First-principles data

Q: What does DFT-r2SCAN give for BaTa2O6 (P-31m)?
A: The calculated minimum direct energy gap is 4.99 eV.
Experimentally, BaTa2O6 (tetragonal, P4/mbm) has a band gap of 3.8 eV.

Q: What does PBEsol+DMFT at 600 K, paramagnetic give for delafossite AgFeO2 (R-3m)?
A: The largest single-axis instantaneous local moment from dynamical mean-field theory is 4.75 μ_B, the maximum single-axis long-lived local moment of the paramagnetic phase from DMFT is 4.7 μ_B and the PM-phase electronic gap within DMFT is 2.1 eV.
Measurements on it find an optical gap of 1.82 eV (3-layer polytype, powder, diffuse reflectance).

Task: estimate the r2SCAN+U+rVV10 result for Co2WCl7 (P2/c).
Answer: magnetic moment per atom 0.90 Bohr magnetons per atom

Task: estimate the DFT-r2SCAN result for gamma-TiCu (P4/nmm).
Answer: mean atomic volume 14.1 Å^3/atom
Measurements on it find a volume of 14.22 Å³/atom (diffraction).